Calculated properties

Within r2SCAN, rutile MgF2 (P42/mnm) is found to have a volume per atom of 10.8 Å^3/atom. Experiment gives MgF2 (P42/mnm) a volume of 10.73 Å³/atom (diffraction).

Au2C3S3 (No. 12) was studied in r2SCAN, where its heat of formation equals 0.12 eV per atom.

stannite Cu2CdSiTe4 (I-42m) was studied in r2SCAN+rVV10, where its volume per atom equals 27.6 Å^3/atom.

HgCd4Se5 (R3m) was studied in HSE06, where its computed band gap equals 0.98 eV.

Within HSE06, LiTaO3 (lithium tantalum oxide) (No. 62) is found to have a computed band gap of 4.27 eV. Experimentally, LiTaO3 (R3c) has a band gap of 4.7 eV.

An As_Ge center in CaTiGeO5 (No. 15) was studied in the study of a defect in HSE06 (with r2SCAN's lattice and size correction), where its HSE06 donor charge transition level below the conduction band minimum equals 0.46 eV, its acceptor transition level of the defect above the valence band maximum (HSE06) equals 4.06 eV and its deepest defect transition level measured from the nearer of the VBM and CBM (HSE06) equals 0.46 eV.

BaPdGe2 (barium palladium germanide) (No. 59) was studied in r2SCAN, where its heat of formation equals -0.67 eV per atom.

Within HSE06, K2CdGeTe4 (No. 121) is found to have a computed minimum direct energy gap of 1.41 eV and a computed fundamental gap including spin–orbit effects of 1.08 eV.

Hg8Cd3OsTe8S4 (No. 8) was studied in HSEsol, where its heat of formation equals -0.22 eV per atom.

PrCuGa3 intermetallic (No. 107) was studied in r2SCAN+rVV10, where its elongation of the crystal's equilibrium form equals 1.15, its degree of flatness of the equilibrium particle shape equals 1, its surface energy weighted by Wulff facet area fractions equals 1.38 J/m2, its formation energy of a 5 nm nanoparticle equals -0.401 eV per atom, its sphericity (Wulff construction) equals 0.94 and its area fraction of {001} facets in the Wulff shape equals 4 %.

The (10-11) surface of Fe8Al3 intermetallic (No. 166) was studied in r2SCAN, where its surface energy γ equals 2.32 J/m2.

Fe6CoAl intermetallic (No. 166) was studied in r2SCAN, where its volume per atom equals 11.8 Å^3/atom.